Task: estimate the HSE result for a 2D form of CdMnBr2Cl2.
Answer: maximum spin magnetic moment on a single atom 4.487 μ_B

Q: What does GGA-PBEsol give for a (10-10)-oriented CoCu surface (P6_3/mmc, No. 194) (d_slab = 4.3 Å)?
A: The maximum spin magnetic moment on a single atom is 1.667 μ_B.

Task: estimate the GGA-PBE result for VSnO4 (I41md).
Answer: maximum spin magnetic moment on a single atom 1.017 μ_B and enthalpy of mixing ΔH_mix from the P42/mnm end members VO2 and SnO2 69.12 meV/atom

Task: estimate the WC result for Ba3NiTa2O9 (P-3m1).
Answer: maximum spin magnetic moment on a single atom 1.596 μ_B

Q: What does LDA (VWN)+U give for CoCl2 (P-3m1)?
A: The maximum spin magnetic moment on a single atom is 2.663 μ_B.
As measured, CoCl2 (rhombohedral, R-3m) has an ordered moment of 3.1 μB (for Co, neutron diffraction).

Q: What does GGA-PBEsol give for a (100)-oriented film of MgFeF4 (film thickness ca. 10 Å, Miller indices {110} referred to the underlying tetragonal lattice)?
A: The maximum spin magnetic moment on a single atom is 3.461 μ_B.

Task: estimate the GGA-PBE result for alpha-LiErO2 (remark: doubtful: the run may have ended in a false, metastable or unconverged electronic or spin state).
Answer: maximum spin magnetic moment on a single atom 2.837 μ_B

Task: estimate the DFT-LDA result for a 2D form of MnGeCl6 (R3, No. 146) (1L).
Answer: maximum spin magnetic moment on a single atom 4.276 μ_B

Task: estimate the HSE result for CeTe (Pm-3m).
Answer: maximum spin magnetic moment on a single atom 1.355 μ_B
When CeTe (Fm-3m) is measured, the ordered moment is 0.3 μB (for Ce, at a low temperature).

Task: estimate the GGA-PBEsol result for a neutral vacant Pt site in PtCuNi (F-43m, No. 216) (24 atoms per supercell).
Answer: maximum spin magnetic moment on a single atom 0.946 μ_B

Task: estimate the HSE result for NdOI (P4/nmm).
Answer: maximum spin magnetic moment on a single atom 2.834 μ_B

Task: estimate the GGA-PBE result for B2 CoFe.
Answer: maximum spin magnetic moment on a single atom 2.720 μ_B
Measurements on it find an ordered moment of 3 μB (CuZn type, for Fe, ordered state).

Q: What does r²SCAN give for a neutral vacant Hf site in HZO (Cmmm, No. 65) (24 atoms per supercell)?
A: The maximum spin magnetic moment on a single atom is 0.620 μ_B.

Task: estimate the GGA-PBEsol result for F substituting for O in SiGeN2O (P2_1, No. 4) (doped with 25% fluorine) (remark: doubtful).
Answer: maximum spin magnetic moment on a single atom 0.332 μ_B

Task: estimate the r²SCAN result for a sheet of MnBi2Te4 (R-3m) (2 layers).
Answer: maximum spin magnetic moment on a single atom 4.342 μ_B

Q: What does r²SCAN give for S substituting for P in a sheet of BP (1 in 16)?
A: The maximum spin magnetic moment on a single atom is 0.067 μ_B.